delta-TaN | PBEsol | V/N: 10.5 Å³/atom [measured: TaN (P6/mmm): volume 11.31 Å³/atom (diffraction)]
Mg3NCl3 (space group Pm-3m) | PET-OMat-S (machine-learned potential) | V/N: 17.1 Å³/atom
Co1 Ru1 Ta1 Ti1 (space group P4mm, No. 99), (110)-plane biaxial strain: +1% | PBE | V/N: 14.8 Å³/atom
B6 N5 P1 (space group Cm, No. 8), (010)-plane biaxial strain: +1% | MACE-MPA-0 (machine-learned potential) | V/N: 7.0 Å³/atom
ErYInCd (space group F-43m) | PET-OMat-S (machine-learned potential) | V/N: 26.0 Å³/atom
Ba1 O3 Si1 (space group Amm2, No. 38) | RPBE | V/N: 14.1 Å³/atom
Mg2 Na4 S3 Se1 (space group Pmm2, No. 25) | SevenNet-l3i5 (machine-learned potential) | V/N: 26.1 Å³/atom
Al1 In2 Sb3 (space group I4̄m2, No. 119) | PET-OMAD-S (machine-learned potential) | V/N: 32.6 Å³/atom
Ca5 O6 Zn1 (space group Amm2, No. 38) | r2SCAN | V/N: 15.5 Å³/atom
Ba1 Cu1 O2 (space group Pmma, No. 51) | PBEsol (remark: doubtful) | V/N: 15.4 Å³/atom
O3 P2 (space group Pccn, No. 56) | PET-OMAD-S+D3(BJ) (machine-learned potential) (remark: doubtful: it relaxed to a cell whose proportions differ from the given one's by over 8%) | V/N: 12.9 Å³/atom [measured: O3 P2 (P21/m): volume 16.60 Å³/atom (diffraction)]
Mo1 W2 (space group Fmmm, No. 69), +0.75% axial strain in the [010] direction | r2SCAN | V/N: 15.9 Å³/atom
K1 Mg1 N2 Sc1 (space group P4̄m2, No. 115) | AM05 | V/N: 19.1 Å³/atom
O1 Sn1 (space group Cmce, No. 64) | r2SCAN+rVV10 | V/N: 17.6 Å³/atom [measured: O1 Sn1 (P4/nmm): volume 17.46 Å³/atom (diffraction)]
Cu7Zn (space group P2/m), -2% uniaxial strain along [100] | PBEsol | V/N: 11.5 Å³/atom
Al1 B3 N4 (space group P6̄m2, No. 187), at p = 1 GPa | PBE+D3(BJ) | V/N: 10.3 Å³/atom
Al4 Ta1 Ti1 (space group Amm2, No. 38) | r2SCAN | V/N: 15.8 Å³/atom
C3 Ta1 W1 Zr1 (space group P3̄m1, No. 164), P3̄m1-type order, 0% pairs of dissimilar atoms | PET-MAD-S 1.6 (machine-learned potential) | V/N: 11.4 Å³/atom
wurtzite InSb (space group P6₃mc, No. 186) | r2SCAN | V/N: 35.2 Å³/atom [measured: InSb (F-43m): volume 33.98 Å³/atom (diffraction)]
litharge (PbO) | rev-vdW-DF2 | V/N: 20.5 Å³/atom [measured: volume 19.88 Å³/atom (300 K, diffraction)]
Ba4 O15 Pb1 Zr5 (space group Cmmm, No. 65) | MACE-MPA-0 (machine-learned potential) | V/N: 15.3 Å³/atom
C4 Ge1 Si5 (space group R3m, No. 160), at p = 7.5 GPa | PBEsol | V/N: 11.4 Å³/atom
Cu2TlSe2 (space group I4/mmm), -1.5% uniaxial strain along [100] | PET-OMat-S (machine-learned potential) | V/N: 21.4 Å³/atom
O4 Si1 Ti1 (space group F4̄3m, No. 216) | PBEsol | V/N: 20.6 Å³/atom
SnGe4S2Se3 (space group R3m), +1% biaxial strain in the (10-10) plane | LDA | V/N: 21.5 Å³/atom
Mg7 Se1 Te6 (space group R3̄m, No. 166), (0001)-plane biaxial strain: +1.2% | PBE | V/N: 26.2 Å³/atom
In1 N2 Sc1 (space group P4/mmm, No. 123), at p = 6 GPa | PBE | V/N: 12.0 Å³/atom
La1 Nb1 Se4 (space group I4₁/a, No. 88), (001)-plane biaxial strain: -2% | PBE | V/N: 28.5 Å³/atom
ScBi2FeO6 (space group R3), +2.4% biaxial strain in the (0001) plane | PBEsol | V/N: 13.3 Å³/atom
Ce1 Hf3 Si4 (space group Pm, No. 6), +0.5% axial strain in the [100] direction | SevenNet-l3i5 (machine-learned potential) | V/N: 18.5 Å³/atom
VNbSe4 (space group Cmmm), -2% biaxial strain in the (001) plane | PBEsol | V/N: 20.7 Å³/atom
Ga2 La1 Pt3 (space group P6/mmm, No. 191), (0001)-plane biaxial strain: +3% | PBEsol | V/N: 18.7 Å³/atom